crystal  symmetry  method  volume per atom [Å³ per atom]  measured
La2Bi4O9  C2  r2SCAN+rVV10  16.6  -
BiLaSn  Cmcm  vdW-DF-cx  30.1  -
MgS  F-43m  DFT (r2SCAN)  22.7  MgS (Fm-3m): volume = 17.61 Å³/atom (diffraction)
η-Mn<sub>3</sub>N<sub>2</sub>  I4/mmm  DFT (r2SCAN)  10.6  -